First-principles data

## zinc-blende SiGe, neutral silicon vacancy, 54-atom supercell, Ge-rich conditions
DFT (PBE) results
remark: doubtful
energy of formation: 2.09 eV

## TiO2 (P3121)
SevenNet-l3i5+D3(BJ) (machine-learned potential) results
cell volume per atom: 17.0 Å³ per atom
lab value: TiO2 (P42/mnm): volume = 10.41 Å³/atom (diffraction)

## NbO(1 1 0) surface (Pm-3m), 4.0 Å slab
DFT (r2SCAN) results
electronic DOS in a window of about ±0.2 eV centered on the Fermi energy: 0.775 states/eV per atom

## Ge2N2O(0 1 0) surface (Cmc21), 8.7 Å slab
DFT (PBEsol) results
ionisation energy: 6.62 eV